{"compound": "delafossite CuInO2", "space_group": "R-3m", "system": "As substituting for O, 1 in 14", "method": "r2SCAN", "substitution energy [eV]": 5.34}
{"compound": "TlAlPo2", "space_group": "I4/mcm", "system": "(101) surface, 10.7 Å film", "method": "LDA", "remark": "doubtful: it includes the strain energy of another functional's geometry", "surface energy [J/m²]": 0.47}
{"compound": "Zr6CI12", "space_group": "R-3, no. 148", "system": "neutral V_{I} (2-fold site), 38 atoms per supercell, pure elements as reference", "method": "HSE06", "defect formation enthalpy ΔHf [eV]": 2.88}
{"compound": "InGa2Al3P6", "space_group": "C2, no. 5", "system": "(100) surface, slab thickness = 5.9 Å", "method": "HSE06", "computed Eg (direct) [eV]": 1.296}
{"compound": "La3Au3Sb4", "space_group": "I-43d, no. 220", "system": "Hg_{Au}, sublattice concentration 1/12", "experimental value": "undoped La3Au3Sb4 (I-43d): band gap = 0.15 eV (polycrystal, optical reflectivity)", "method": "HSE06", "computed widest band gap in the vicinity of the Fermi level [eV]": 0.761, "computed E_gap (HOMO-LUMO) [eV]": 0.000}
{"compound": "YScCu2O2Se2", "space_group": "P4mm", "system": "La substituting for Y, 1 in 4", "method": "r2SCAN", "substitution energy [eV]": 0.18}
{"compound": "ordered Zn0.5Cd0.5SnO3", "space_group": "R3, no. 146", "method": "r2SCAN", "computed E_gap [eV]": 1.66}
{"compound": "Ni2CuAl", "space_group": "I-4m2, no. 119", "system": "(100) surface, slab thickness = 3.6 Å", "method": "r2SCAN", "nearest-neighbor distance averaged over all atoms [Å]": 2.394, "slab thickness between the outermost nuclei [Å]": 2.154, "separation of the closest pair of atoms [Å]": 2.357}
{"compound": "MoFe2Al", "space_group": "Fm-3m, no. 225", "system": "(110) surface, slab thickness = 10.2 Å", "method": "PET-OMat-S (machine-learned potential)", "remark": "not the ground state", "surface energy [J/m²]": 2.19}
{"compound": "Ta2NbWS8", "space_group": "P3m1, no. 156", "system": "neutral V_{S} (site 8 of 8), 48 atoms per supercell, pure elements as reference", "method": "r2SCAN+rVV10", "defect formation enthalpy ΔHf [eV]": 3.99}
{"compound": "ordered Ge0.75Si0.25", "space_group": "P21/m, no. 11", "method": "GW (G₀W₀@r2SCAN)", "computed Eg (direct) [eV]": 0.889}
{"compound": "BiSF", "space_group": "Pnma, no. 62", "system": "2D form, 1 monolayer", "method": "r2SCAN+D3(BJ)", "VBM depth below vacuum [eV]": 6.22}
{"compound": "stibnite (Sb2S3)", "system": "Ta_{Sb} (5-fold site), sublattice concentration 1/16", "method": "r2SCAN+rVV10", "length of lattice vector a [Å]": 11.46, "unit-cell edge length b [Å]": 3.887, "unit-cell parameter c [Å]": 11.16, "⟨dNN⟩ (dopant site, 5-fold coordination) [Å]": 2.437, "relative change in volume per atom [%]": 0.736}
{"compound": "LaPtAuGa2", "space_group": "P4/nmm, no. 129", "system": "(110) surface, slab thickness = 8.7 Å", "method": "WC", "remark": "doubtful: it includes the strain energy of another functional's geometry", "surface energy [J/m²]": 1.32}
{"compound": "Rb2VF2Br4", "space_group": "I4/mmm, no. 139", "method": "HSE03", "net magnetization [μB/atom]": 0.11}
{"compound": "YB4", "space_group": "P4/mbm, no. 127", "system": "Ca_{Y}, sublattice concentration 1/8", "method": "r2SCAN", "substitution energy [eV]": 0.96}